Simulation summary

C2N2S (No. 64); HSE06+D3; calculated smallest direct gap: 5.206 eV; directionally averaged hole effective mass (harmonic mean): 2.140 m_e
AgAl3In2Se8 (No. 81); evGW0@r2SCAN; calculated smallest direct gap: 2.297 eV; median optical transition energy E_med: 6.717 eV
F4HLi5 (No. 166), under biaxial strain of +3% in the (0001) plane; DFT-HSE06; calculated smallest direct gap: 6.961 eV; directionally averaged hole effective mass (harmonic mean): 1.496 m_e; total energy per atom referenced to zero strain: 6.151 meV/atom; mean in-plane normal stress in the tension-positive convention: 4.359 GPa
CH6F6N3Bi (No. 166); HISS; calculated smallest direct gap: 3.178 eV
Ba2BiO6Ta (No. 12), uniaxially strained by -0.75% along [001]; evGW0@PBEsol; calculated smallest direct gap: 3.683 eV; median optical transition energy E_med: 8.102 eV; vs experiment: Ba2BiO6Ta (R-3): band gap = 3.2 eV (film, 40 nm, optical absorption)
ordered Hg0.375Mg0.625S0.875Se0.125 (No. 156); DFT (LDA); calculated smallest direct gap: 0.562 eV
MgSeSnTe (No. 186), fixed CdSnSeTe cell; DFT-HSE06; calculated smallest direct gap: 1.718 eV; directionally averaged hole effective mass (harmonic mean): 0.440 m_e
HfTi2Pd4Sb4 (Ama2); HSE12; calculated smallest direct gap: 1.111 eV
AuGaHg2SSe3 (No. 8); DFT-HSE06; calculated smallest direct gap: 0.484 eV
trirutile magnesium tantalate; DSH; calculated smallest direct gap: 5.377 eV; vs experiment: band gap = 4.28 eV (absorption edge in optical transmission)
Al3BNP3 (No. 8), under biaxial strain of -1% in the (010) plane; revM06; calculated smallest direct gap: 2.558 eV; median optical transition energy E_med: 7.389 eV
Hf3TiS4Se4 (P-3m1), +1% biaxial strain in the (0001) plane; HSE06+D3(BJ); calculated smallest direct gap: 0.863 eV
ordered GaSe0.75S0.25 (No. 186), [1-100] axis strained by +2.4%, remaining dimensions unchanged; HSE06+D3(BJ); calculated smallest direct gap: 1.742 eV
Ge4SSeTe2 (C2/m); AM05; calculated smallest direct gap: 0.237 eV
CaO8Rb2Se2 (No. 166); DFT-PBEsol; calculated smallest direct gap: 3.636 eV
zircon scandium vanadate, [001] axis strained by -3.6%, remaining dimensions unchanged; DFT-HSE06; calculated smallest direct gap: 4.399 eV; median optical transition energy E_med: 8.787 eV; total energy per atom referenced to zero strain: 17.56 meV/atom; uniaxial tensile stress (negative in compression): -13.63 GPa; vs experiment: unstrained ScVO4 (I41/amd): optical gap = 3.49 eV (77 K, lowest band of the luminescence excitation spectrum)